Computed values

Task: estimate the r²SCAN+SOC result for tetragonal In3PtZr4 (space group #123).
Answer: mean atomic volume 21.0 Å³/atom

Task: estimate the PBEsol result for tetragonal PdMn7N2 (space group #123) (remark: not the ground state; doubtful).
Answer: magnetic moment per atom 0.67 μB per atom

Q: What does LDA give for monoclinic CCl3F3Ge (space group #12)?
A: The hole conductivity effective mass (directional harmonic mean) is 2.964 m0.

Task: estimate the v2-sregTM result for cubic GaFe3 (space group #223).
Answer: density of states N(E) averaged over approximately EF ± 0.2 eV 0.486 states/eV per atom, degree of spin polarisation around EF -12.37 % and maximum spin magnetic moment on a single atom 2.452 μB
In experiments on GaFe3 (Fm-3m), the ordered moment is 1.7 μB (for Fe).

Task: estimate the r2SCAN result for rhombohedral ordered Sn0.5Si0.5O2 (space group #160).
Answer: hole conductivity effective mass (directional harmonic mean) 3.086 m0

Q: What does rev-vdW-DF2 give for rhombohedral Ge2S3H2 (space group #148) (+0.75% biaxial strain in the (0001) plane)?
A: The mean atomic volume is 20.6 Å³/atom.

Task: estimate the TASK result for HfSn3S7Se (space group R3m) (-1.6% biaxial strain in the (0001) plane).
Answer: hole conductivity effective mass (directional harmonic mean) 0.932 m0

Q: What does HSE06 give for rhombohedral B5PAs3Sb (space group #160) (+2% biaxial strain in the (10-10) plane)?
A: The a is 3.410 Å, the c-axis length is 42.63 Å, the crystallographic density Dx is 4.945 g cm⁻³, the avg. NN distance rNN is 2.066 Å, the shortest bond length from As to its first coordination sphere is 2.070 Å and the longest As–X distance (X = first-shell neighbor) is 2.114 Å.

Q: What does r2SCAN give for K4NiO4 (space group C2/m) (no spin)?
A: The mean atomic volume is 17.4 Å³/atom.

Q: What does LDA give for trigonal Mo3HfSe2Te6 (space group #156)?
A: The density of states N(E) averaged over approximately EF ± 0.4 eV is 0.266 states/eV per atom.

Task: estimate the r²SCAN+D3(BJ) result for Mg3LiHg2 (space group P4/mmm) (remark: doubtful: it includes the strain energy of another functional's geometry).
Answer: formation energy from the elements -0.22 eV/atom

Q: What does PBEsol give for Cr2MoAg12 (space group I4/m)?
A: The magnetic moment per atom is 0.53 μB per atom.

Q: What does PBEsol give for monoclinic Bi2Ni2Pd2Zr3As2 (space group #6)?
A: The mean atomic volume is 18.6 Å³/atom.

Q: What does PBEsol give for Sr (space group Im-3m)?
A: The incompressibility is 13 GPa.
In the lab, Sr (Fm-3m) shows a bulk modulus of 12.1 GPa.

Task: estimate the GFN1-xTB (tight binding) result for Ir8Ni (space group I4/mmm) (at 15 GPa).
Answer: mean atomic volume 14.1 Å³/atom

Q: What does SevenNet-0 (machine-learned potential) give for tetragonal InCu2BTe4 (space group #82)?
A: The C44 is 17.00 GPa, the νH is 0.385, the polycrystalline longitudinal sound velocity is 3.393 km s⁻¹, the shear sound speed (polycrystalline) is 1.465 km s⁻¹ and the Debye temperature (elastic) is 165.4 K.